DFT results

When orthorhombic MgPb2S2Se (Immm) (-1.2% biaxial strain in the (001) plane) is calculated with DFT (PBE), the cell volume per atom is 24.6 Å³/atom.
Experimentally, Cu3PSe4 (enargite, orthorhombic, Pmn21) has a = 7.697, b = 6.661, c = 6.381 Å (powder XRD with Rietveld refinement, on the paper's own axes). We ran r2SCAN meta-GGA on enargite-type Cu3PSe4 (+0.5% biaxial strain in the (100) plane) and found that its unit-cell edge length a is 7.646 Å, its b-axis lattice constant is 6.700 Å, its length of lattice vector c is 6.407 Å, its D_calc is 5.438 g/cm³, its average nearest-neighbor distance is 2.319 Å and its minimum distance from Se to its nearest neighbors is 2.263 Å.
We ran PET-OMat-S (machine-learned potential) on a free-standing 2D crystal of HfTaSn2S8 (+1.5% biaxial strain in its plane) and found that its energy relative to the unstrained structure is 4.376 meV per atom and its mean normal membrane stress (tension positive) is 1.161 N/m.
We ran bond-order (force field) on cubic ZnTe (F-43m) (+2.4% biaxial strain in the (001) plane) and found that its energy relative to the unstrained structure is 5.858 meV per atom and its average in-plane normal stress (+ tensile, − compressive) is 1.343 GPa.